Simulation summary

- Ge4S2SeTe in #6: rev-vdW-DF2 directional harmonic mean hole mass ⟨1/m_h*⟩⁻¹ 0.450 m_0
- W2S3Te in P3m1, neutral Te interstitial, 24-atom cell: PBE+D3(BJ) calculated HOMO-LUMO gap 0.000 eV
- TiSnTe4 in #74, (110) facet, film 8.5 angstroms in thickness: AM05 (remark: doubtful: it includes the strain energy of another functional's geometry) E_surf 0.23 J m⁻²
- NbSi3C4 in #156, Ta_Nb, site fraction 1/4: PBEsol N(E) within ~0.4 eV of E_F 0.250 states/eV per atom
- WSTe in #6, atomically thin sheet, 2 ML: vdW-DF-cx (remark: doubtful) E_vac − E_F 4.01 eV
- TaCo3, (0001) film, about 10 Å thick, with Ag for the outermost Co: PBEsol N(E) within ~0.2 eV of E_F 0.684 states/eV per atom, spin polarization near the Fermi level -28.33 %, maximum spin magnetic moment on a single atom 0.476 μ_B
- Na3Cl2I in #164: PBE total (electronic + ionic) dielectric constant 7.5
- GaAl2PAs2 in #156, P_i^0, 24-atom supercell, referenced to the pure elements: SevenNet-0 (machine-learned potential) defect formation energy 2.10 eV
- Ga3Al3As2P4 in Cm: PBEsol (remark: doubtful) m_e* 0.35 m_0
- In4GaP3As2 in #8: GFN1-xTB (tight binding) mean atomic volume 26.0 Å³ per atom
- PtGeO3 in #9, (010) facet, film 5.9 angstroms in thickness: PBEsol ionization potential 5.98 eV
- ordered W0.5Mo0.5S2 in #8: PBE+D3(BJ) mean atomic volume 17.3 Å³ per atom
- KBiS2 in R-3m, neutral Bi vacancy, 28-atom cell, from the pure elements: r2SCAN defect formation energy 4.84 eV
- YSc2N3 in #63, (001) facet, film 9.3 angstroms in thickness: r²SCAN+D3(BJ)-ATM E_surf 1.32 J m⁻²
- ordered W0.6Mo0.4N in #8, V_Mo^0 (site 1 of 2), 30-atom supercell, referenced to the pure elements: PET-MAD-S 1.6 (machine-learned potential) defect formation energy -1.60 eV
- Ni2GeSi in Pmn21, (010) surface, 10.7 Å film: PBE nearest-neighbor distance averaged over all atoms 2.331 angstrom, distance between the top and bottom atomic planes of the slab 9.872 angstrom, shortest nearest-neighbor distance 2.267 angstrom
- ZnSnP2 in #115, V_Sn^0, 32-atom supercell, referenced to the pure elements: SevenNet-l3i5 (machine-learned potential) defect formation energy 3.34 eV
- In, (001) film, about 12 Å thick, with Ag for the outermost In: PBE E_vac − E_F 4.08 eV
- FeMn in #221: LDA mean Fermi velocity ⟨v_F⟩ 2.892 10⁵ m/s, spin polarization near the Fermi level 52.87 %, maximum spin magnetic moment on a single atom 1.521 μ_B
- wurtzite CdS in #186: PBEsol lattice parameter a 4.131 angstrom, cell length c 6.722 angstrom, density ρ 4.829 g/cm3, nearest-neighbor distance averaged over all atoms 2.525 angstrom, shortest nearest-neighbor distance 2.525 angstrom [lab value: a = 4.16, c = 6.76 Å (wurtzite, 300 K), density 4.82 g/cm³ (hexagonal, 298 K)]
- Ga2AlPAs2 in #44, (010) facet, film 8.0 angstroms in thickness: PBE calculated energy gap 1.12 eV
- Ti2WMoS8 in #156, As_S (site 5 of 8), site fraction 1/24: r2SCAN N(E) within ~0.4 eV of E_F 0.295 states/eV per atom
- Li3Cl2Br in #156: r2SCAN (remark: doubtful: it includes the strain energy of another functional's geometry) formation energy from the elements -1.98 eV per atom
- Ba2SrPbF4Cl2I2 in #6: PBEsol (remark: doubtful) directional harmonic mean hole mass ⟨1/m_h*⟩⁻¹ 1.077 m_0
- CdHgSSe in #160, V_Hg^0, supercell size: 28 atoms: PBE mean radial shift ⟨Δr⟩ of the defect's first neighbours (negative if inward) -0.232 angstrom, maximum change in position of a host atom 0.292 angstrom
- stannite-type Cu2ZnSnSe4, Te_Se, site fraction 1/20: PBEsol calculated HOMO-LUMO gap 0.000 eV
- InGa2Al3P6 in #157, In_Al^0, 36-atom supercell, referenced to the pure elements: PBE defect formation energy 0.87 eV
- orthorhombic PtSi: PBE formation energy from the elements -0.67 eV per atom [lab value: formation enthalpy -120 kJ/mol (298.15 K)]
- ordered K0.5Rb0.5Au in #225, (110) facet, film 14.5 angstroms in thickness: HSE06 ionization potential 3.45 eV
- TiAu4 in #87, (110) facet, film 4.6 angstroms in thickness: r2SCAN N(E) within ~0.2 eV of E_F 0.776 states/eV per atom
- Hf2ZrSTe3Se2 in #8: r²SCAN+D3(BJ) mean Se–neighbor distance (3 nearest neighbors) 2.674 angstrom, mean Te–neighbor distance (3 nearest neighbors) 2.884 angstrom
- SnGe in Pmna, (100) surface, 8.6 Å film, hydrogen-capped: r2SCAN γ (relative to bulk and molecular H2) 0.331 J m⁻²